NbNi6Zn [P4/mmm] by DFT-r2SCAN → spin-wave exchange stiffness D 410 meV Å², exchange stiffness coefficient 0.83 pJ/m
PbSe2Sn [P4/mmm] by r²SCAN+rVV10 → principal component of the electric field gradient at the lead site 0.19 ×10²¹ V/m², quadrupole asymmetry parameter for lead 0.00
CrF2O2 [C2/m] by r²SCAN+rVV10 → energy above hull (E_hull) 207 meV/atom, crystal binding energy relative to isolated atoms 4.18 eV atom⁻¹, D_calc 3.37 g/cc
Ca3Ge2Ir2 [Pbcm] by DFT-r2SCAN → principal component of the electric field gradient at the iridium site 32.7 ×10²¹ V/m², quadrupole asymmetry parameter for iridium 0.92, magnitude of CQ(Ir) 644 MHz, highest Ir NQR frequency 365 MHz
Ca7N9V3 [P2_1/m] by r²SCAN shifted to the HSE06 gap → direct absorption onset at α = 10 μm⁻¹ 1.78 eV
Ag2AuCu2Zn2 [C2/m], Au-197 Moessbauer spectrometry by DFT-r2SCAN → Au quadrupole splitting 1.00 mm/s, principal component of the electric field gradient at the gold site 8.45 ×10²¹ V/m², quadrupole asymmetry parameter for gold 0.84
IrLa6Ru2 [C2/m], Ir-193 Moessbauer spectrometry by DFT-r2SCAN → Ir quadrupole splitting 5.00 mm/s, principal component of the electric field gradient at the iridium site 29.0 ×10²¹ V/m², quadrupole asymmetry parameter for iridium 0.87
SrHg2In2 [I4/mmm] by DFT-r2SCAN → magnitude of CQ(Hg) 87.7 MHz, highest Hg NQR frequency 43.9 MHz
Mo2Co3Si [P63/mmc] by r²SCAN+SOC → magneto-crystalline anisotropy energy density K_MCA 0.49 MJ/m³, magnetic anisotropy energy (MAE) 0.073 meV per magnetic atom
CeK2O8P2 [I4_1/amd], single point on the r2SCAN geometry by G₀W₀@PBE → calculated electronic band gap 3.90 eV; vs expt.: CeK2O8P2 (P21/c): band gap = 2.46 eV (optical absorption)
AlAuV [P4/nmm] by DFT-r2SCAN → magnitude of the spin contribution to the vanadium magnetic moment in the presence of SOC 1.13 Bohr magnetons
FeP4 [C2221] by HSE06+SOC → intrinsic S at 900 K -166 μV/K
La2O12W3 [C2/c], free holes by HSE06+SOC (remark: The holes are so heavy that they may hop rather than move in bands, which the calculation assumes) → highest power factor normalised by the relaxation time at 300 K 8.3 ×10¹⁰ W/(m K² s), highest power factor normalised by the relaxation time at 600 K 11 ×10¹⁰ W/(m K² s), highest power factor normalised by the relaxation time at 900 K 11 ×10¹⁰ W/(m K² s)
N8Ti7V [Fm-3m], neutral vanadium vacancy (Vac_V), V-rich regime by DFT-r2SCAN → defect formation energy without geometry optimisation 2.53 eV
Co3Ir [P6_3/mmc] by DFT-r2SCAN → hyperbolic bandwidth 0.00 eV
LuO2Rb [R-3m], Rb self-interstitial (Rb_i), at the chemical potential limit most favorable to the defect by r²SCAN with HSE06 band edges → energy of formation for net charge +1 with the electron chemical potential at the VBM 1.86 eV, energy of formation for net charge 0 with the electron chemical potential at the VBM 6.84 eV
BaBiCu [P6_3/mmc], free holes by r²SCAN+SOC (remark: The undoped crystal's own electrons and holes change the coefficient by 10 μV/K or more up to 10²⁰ per cm³ at 300 K, up to 10²⁰ at 600 K and up to 10²⁰ at 900 K, and the second set's often at heavier doping and lower temperature too. Those values, of which some even have their sign reversed, hang on the overlap, and on giving electrons and holes the same relaxation time. r2SCAN can close a real gap) → highest power factor normalised by the relaxation time at 900 K 11 ×10¹⁰ W/(m K² s)
GeO6Ta2 [Cc] by DFT-r2SCAN → hole polaron effective mass 7.5 m_0
BiPO4(0001) on a Sb2TeSe2(0001) substrate by r²SCAN+rVV10 with HSE06 band edges (remark: this method missed its lab check) → conduction-band offset (BiPO4 minus Sb2TeSe2) 1.97 eV
Ba3Nb2O18P4 [P-1], Ti-on-Nb substitution (Ti_Nb), at the chemical potential limit most favorable to the defect by r²SCAN with HSE06 band edges → defect formation energy E^f for a mid-gap Fermi level 0.76 eV
CrFe2Ni9 [P4/mmm] by r²SCAN+SOC → magneto-crystalline anisotropy energy density K_MCA 0.14 MJ/m³, magnetic anisotropy energy (MAE) 0.0095 meV per magnetic atom, μ₀H_K 0.26 T, magnetic hardness parameter 0.31, theoretical maximum energy product 224 kJ/m³
alpha-ZrNI [Pmmn] by HSE06+SOC → undoped electrical conductivity over relaxation time along the a axis at 900 K 4.1e-05 ×10¹⁸ per Ω m s, ratio of b-axis electrical conductivity to relaxation time at 900 K without doping 2.4e-05 ×10¹⁸ per Ω m s, intrinsic c-axis conductivity normalised by the relaxation time τ at 900 K 3.1e-06 ×10¹⁸ per Ω m s
TaC(100)/1L-α-In2Se3 (octahedral In down) junction by r²SCAN+rVV10 (remark: the sheet didn't stay whole) → vacuum-level shift ΔE_vac upon sheet adsorption 0.448 eV
AgAlNi6 [P4/mmm] by r²SCAN+SOC → magneto-crystalline anisotropy energy density K_MCA 0.49 MJ/m³, magnetic anisotropy energy (MAE) 0.047 meV per magnetic atom, μ₀H_K 3.4 T, magnetic hardness parameter 2.17, theoretical maximum energy product 26 kJ/m³
Br12Rb4RhSb [P4/mmm] by r²SCAN+rVV10 → degree of transport spin polarisation -24 %
Fe2NbY [P4/mmm] by r²SCAN+SOC → Fe orbital moment for magnetization along the b axis 0.057 Bohr magnetons
Au2Pd5Pt2 [P-1] by DFT-r2SCAN → principal component of the electric field gradient at the platinum site 2.88 ×10²¹ V/m², quadrupole asymmetry parameter for platinum 0.50, principal component of the electric field gradient at the gold site 0.91 ×10²¹ V/m², quadrupole asymmetry parameter for gold 0.96, magnitude of CQ(Au) 12.1 MHz, highest Au NQR frequency 6.90 MHz
In0.4375Al0.375Ga0.1875P/GaAs on GaAs(001) by HSE06+SOC → conduction-band offset (GaAs minus In0.4375Al0.375Ga0.1875P) -0.227 eV
K3As [P63/mmc] by r²SCAN+SOC (remark: The undoped crystal's own electrons and holes change the coefficient by 10 μV/K or more up to 10¹⁹ per cm³ at 600 K and up to 10²⁰ at 900 K, and the second set's often at heavier doping and lower temperature too. Those values, of which some even have their sign reversed, hang on the gap, and on giving electrons and holes the same relaxation time. r2SCAN usually makes a gap too narrow. HSE06 gives these bands a gap of 0.71 eV; The holes are so heavy that they may hop rather than move in bands, which the calculation assumes) → undoped a-axis Seebeck coefficient at 300 K -749 μV/K, c-axis Seebeck coefficient αc (undoped, T = 300 K) -756 μV/K
La6O12W [R-3], W vacancy (V_W), at the chemical potential limit most favorable to the defect by r²SCAN with HSE06 band edges → energy of formation for net charge -2 with the electron chemical potential at the VBM 10.43 eV
amorphous Nb2O5, interstitial H by DFT-HSE06 (remark: this method missed its lab check; a learned potential made the glass; only 2 of 6 sites gave a value) → σ[ε_vert(-1→0) − E_VBM] over sites 1.80 eV
Mo2Se3S [P-6m2] by r²SCAN+SOC (remark: The undoped crystal's own electrons and holes change the coefficient by 10 μV/K or more up to 10¹⁹ per cm³ at 600 K and up to 10¹⁹ at 900 K, and the second set's often at heavier doping and lower temperature too. Those values, of which some even have their sign reversed, hang on the gap, and on giving electrons and holes the same relaxation time. r2SCAN usually makes a gap too narrow) → intrinsic c-axis conductivity normalised by the relaxation time τ at 300 K 0.00013 ×10¹⁸ per Ω m s, intrinsic c-axis conductivity normalised by the relaxation time τ at 600 K 0.016 ×10¹⁸ per Ω m s